Computed values

With r2SCAN+D4, we obtain for 2H-tungsten ditelluride (P63/mmc) a cell volume per atom of 25.9 A^3/atom.

With r2SCAN+rVV10, we obtain for InGeI3 (R3c) a cell volume per atom of 39.8 A^3/atom.

Calculations on Cu3Mg (P63/mmc) with DFT-r2SCAN yield a cell volume per atom of 13.0 A^3/atom.

Calculations on zinc blende manganese telluride with DFT-r2SCAN yield a cell volume per atom of 31.4 A^3/atom. Measurements on MnTe (P63/mmc) find a volume of 25.20 Å³/atom (diffraction).

Calculations on RbAgIn2Te4 (C2/c) with DFT-r2SCAN yield a cell volume per atom of 37.9 A^3/atom.

Calculations on bismuth-II with r2SCAN+rVV10 yield a cell volume per atom of 33.2 A^3/atom. Measurements on Bi (R-3m) find a volume of 34.99 Å³/atom (4 K, diffraction).

Calculations on AgGe2P3 (Cmc21) with DFT-r2SCAN yield a cell volume per atom of 21.2 A^3/atom.

With r2SCAN+rVV10, we obtain for MgBi2Y6NaTe6 (P3m1) a cell volume per atom of 30.6 A^3/atom.

Calculations on ScSbO4 (P21212) with DFT-r2SCAN yield a cell volume per atom of 11.6 A^3/atom.

Calculations on ordered Hf0.5Zr0.5N (P63/mmc) (no spin) with DFT-r2SCAN yield a cell volume per atom of 11.9 A^3/atom.

Calculations on Ag2Li5As (P4/mmm) with DFT-r2SCAN yield a cell volume per atom of 15.3 A^3/atom.

Calculations on gamma-P3N5 (Imm2) with r2SCAN+rVV10 yield a cell volume per atom of 9.5 A^3/atom. Experiment gives P3N5 (Imm2) a volume of 9.25 Å³/atom (diffraction).